DFT results

crystal & symmetry & system & method & remark & result & experiment \\
\hline
tetragonal RuAl$_{2}$ & I4/mmm, tetragonal & uniaxial [110] strain of -2.25% & MACE-MPA-0 (machine-learned potential) & without LO-TO splitting & highest phonon wavenumber at q = 0 (without LO–TO splitting) 425 cm^-1 & - \\
hexagonal Ti$_{4}$GaAlN$_{2}$ & P-6m2, hexagonal & - & OFR2 & - & density of states N(E) averaged over approximately E$_{F}$ ± 0.2 eV 0.428 states/eV per atom & - \\
tetragonal PtNiAgAl$_{3}$ & P4mm, tetragonal & - & DFT-PBEsol & - & enthalpy of formation -0.56 eV per atom & - \\
La2ZrNbGe2 & Immm & - & PET-OMat-S (machine-learned potential) & - & Voigt–Reuss–Hill shear modulus 12.38 GPa; polycrystalline Young's modulus (Hill) 34.65 GPa; Poisson's ratio (Voigt–Reuss–Hill average) 0.400; polycrystalline longitudinal sound velocity 3.301 km/s; polycrystalline shear wave velocity 1.350 km/s; Debye temperature from elastic constants 156.1 K & - \\
tetragonal RhCu$_{2}$In & I-4m2, tetragonal & - & MACE-MPA-0 (machine-learned potential) & - & Voigt–Reuss–Hill shear modulus 40.56 GPa; polycrystalline Young's modulus (Hill) 110.0 GPa; second-order elastic constant C$_{11}$ 154.8 GPa; second-order elastic constant C$_{12}$ 112.1 GPa; second-order elastic constant C$_{13}$ 113.6 GPa; second-order elastic constant C$_{33}$ 151.4 GPa & - \\
tetragonal ZrNbV$_{2}$Ge$_{2}$ & P4mm, tetragonal & - & DFT-PBEsol & - & resistivity ρ at 300 K 25.1 μΩ-cm & - \\
RbMg4Bi3 & P4/mmm & - & PET-OMat-S (machine-learned potential) & - & Voigt–Reuss–Hill shear modulus 9.09 GPa; polycrystalline Young's modulus (Hill) 23.45 GPa; second-order elastic constant C$_{11}$ 43.50 GPa; second-order elastic constant C$_{12}$ 9.86 GPa; second-order elastic constant C$_{13}$ 10.13 GPa; second-order elastic constant C$_{33}$ 25.40 GPa & - \\
orthorhombic AgCuAl & Fmmm, orthorhombic & - & SevenNet-0 (machine-learned potential) & - & enthalpy of formation -0.09 eV per atom & - \\
open-framework Si (Si24) & Cmcm & +1% biaxial strain in the (010) plane & DFT (LDA) & - & average volume per atom 21.5 Å3/atom & unstrained Si (Fd-3m): volume 20.02 Å³/atom (diffraction) \\
trigonal EuInAlGe$_{2}$ & P3m1, trigonal & - & DFT-HSE06 & - & lowest q = 0 optical phonon frequency ν$_{opt}$ (minus sign if imaginary) 61.16 cm^-1 & - \\
CsIrSe2 & P-3m1 & same cell size and shape as CsIrS2 & RS-DDH & - & computed minimum direct energy gap 2.058 eV & - \\
Sb4Se4TeS & P2/m & -1% biaxial strain in the (001) plane & DFT-r2SCAN & - & computed minimum direct energy gap 0.283 eV & - \\